DFT results

crystal; space group; system; theory; calculated bandgap energy [eV]; observed
Cs₄H₄SeS₃; Cm; -; HSE06; 4.1; -
zinc blende magnesium telluride; -; biaxial ε∥ = +0.8%, (001) plane; r²SCAN; 3.0; unstrained MgTe (F-43m): band gap 3.6 eV